Calculated properties

1T-MnO2 [P-3m1] by rVV10 -> maximum spin magnetic moment on a single atom 2.621 Bohr magnetons; vs experimental value: MnO2 (rutile, P42/mnm): ordered moment = 2.34 μB (for Mn, neutron scattering)
In₂Sb₂SeSTe₄ [#8] by DFT (LDA) -> formation energy per atom -0.3 eV per atom
Mn3AgN [P-4m2] by DFT-PBEsol -> atomic volume 12 Å³/atom; vs experimental value: Mn3AgN (Pm-3m): volume = 12.99 Å³/atom (diffraction)
GePb3C3Sn [Amm2] by DFT-HSE06 -> formation energy per atom 1.3 eV per atom
rutile SnO2 [P42/mnm], +0.75% biaxial strain in the (100) plane by PET-MAD-S 1.6 (machine-learned potential) (remark: without LO-TO splitting) -> ω_max(Γ) 753 cm-1; vs experimental value: unstrained SnO2 (P42/mnm): highest zone-centre phonon = 781 cm⁻¹ (Raman)
CdZnAl₂In₂O₈ [#8] by DFT-PBEsol -> electron band mass 0.24 m0
SrCu₂O₂ [#141] by rigid-ion Morse (force field) (remark: doubtful: it relaxed to a cell whose proportions differ from the given one's by over 8%; without LO-TO splitting) -> ω_max(Γ) 674 cm-1
N₂Te₃O₂ [#15] by rVV10 -> formation energy per atom 0.1 eV per atom
Mg₂Ga₃AlO₈ [#160], (0001) biaxial strain, ε = -2.25% by DFT-r2SCAN -> lattice strain perpendicular to the (0001) planes 1.416 %
Ni₇Al [#139], (100) biaxial strain, ε = -0.75% by DFT-PBEsol -> electronic density of states near the Fermi level (within about 0.2 eV) 1.274 states/eV per atom, spin polarization ratio near the Fermi energy -67.82 %, maximum spin magnetic moment on a single atom 0.473 Bohr magnetons, E(ε) − E(0) 1.011 meV/atom, avg. in-plane stress (+ = tension) -2.093 GPa
MgSc2Ir [P4/mmm] by DFT-PBEsol (remark: without LO-TO splitting) -> ω_max(Γ) 261 cm-1
Fr2CsK3Br6 [C2/m] by DFT-r2SCAN -> calculated minimum direct energy gap 4.655 eV
W₂TaVC₂ [#8] by AM05 -> electronic density of states near the Fermi level (within about 0.2 eV) 0.594 states/eV per atom
LaPtTe [#187] by HSE12 -> bulk modulus 95 GPa
CdIn₄P₄Se [#160] by DFT-PBEsol -> calculated minimum direct energy gap 0.416 eV
TiMnRhSn [#216] by optB88-vdW -> longitudinal acoustic velocity (polycrystalline average) 5.790 km s⁻¹, aggregate shear-wave velocity V_S 3.102 km s⁻¹, Debye temperature (elastic) 418.7 K
BaSiN2 [I-42d], +2.4% biaxial strain in the (110) plane by PET-OMat-S (machine-learned potential) -> atomic volume 15 Å³/atom; vs experimental value: unstrained BaSiN2 (Cmce): volume = 15.09 Å³/atom (150 K, diffraction)
Mn₂GeS₄ [#121], in the Mn₂GeSe₄ lattice by PBEsol+U -> maximum spin magnetic moment on a single atom 4.449 Bohr magnetons; vs experimental value: unstrained Mn2GeS4 (orthorhombic, Pnma): ordered moment = 4.7 μB (for Mn, 4.2 K)
In₂Al₃As₅ [#119] by DFT-HSE06 -> calculated minimum direct energy gap 1.596 eV
Mg₃CdS₄ [#215] by N12-SX -> calculated energy band gap 4.0 eV
Sc6AlN7 [I4/mmm] by DFT-PBEsol -> Voigt–Reuss–Hill shear modulus 166.5 GPa, modulus of elasticity (Hill average) 396.9 GPa, elastic stiffness c11 438.6 GPa, elastic stiffness c12 85.09 GPa, elastic stiffness c13 115.4 GPa, elastic stiffness c33 422.7 GPa
SrPtSn₂Si [#107] by DFT-r2SCAN -> electronic density of states near the Fermi level (within about 0.2 eV) 0.261 states/eV per atom, Voigt–Reuss–Hill shear modulus 36.08 GPa, modulus of elasticity (Hill average) 93.83 GPa, elastic stiffness c11 121.2 GPa, elastic stiffness c12 47.79 GPa, elastic stiffness c13 60.60 GPa
N [Immm], at 4.5 GPa by MACE-MPA-0+D3(BJ) (machine-learned potential) (remark: doubtful: it relaxed to a cell whose proportions differ from the given one's by over 8%) -> atomic volume 16 Å³/atom
Cu₁₀InSn [#12] by r2SCAN+SOC -> formation energy per atom 0.0 eV per atom
wurtzite GaN [P63mc], +6.75% shear strain between [1-100] and [11-20] by PET-MAD-S 1.6 (machine-learned potential) (remark: without LO-TO splitting) -> ω_max(Γ) 682 cm-1; vs experimental value: unstrained GaN (P63mc): highest zone-centre phonon = 692 cm⁻¹ (300 K, inelastic x-ray scattering)
Ta2GaSi [R3m] by r2SCAN+rVV10 (remark: doubtful: it includes the strain energy of another functional's geometry) -> formation energy per atom 0.0 eV per atom
W₅Mo₃ [#115] by EAM (force field) -> frequency of the lowest Γ-point optical mode (negative values denote imaginary frequencies) 126.1 cm-1
Hf3MoIr2 [Cmmm] by PET-MAD-S 1.6 (machine-learned potential) -> bulk modulus 181 GPa
YNbS₄ [#15] by DFT-PBEsol -> Voigt–Reuss–Hill shear modulus 33.61 GPa, modulus of elasticity (Hill average) 88.61 GPa, ν_H 0.318, longitudinal acoustic velocity (polycrystalline average) 5.535 km s⁻¹, aggregate shear-wave velocity V_S 2.857 km s⁻¹, Debye temperature (elastic) 346.1 K
Be3CdSe4 [P-43m] by DFT-r2SCAN -> atomic volume 20 Å³/atom
Hf₃PbO₈ [#121] by DFT-r2SCAN -> ε_s 152
MgPd₂Cu [#225] by DFT-PBEsol -> atomic volume 14 Å³/atom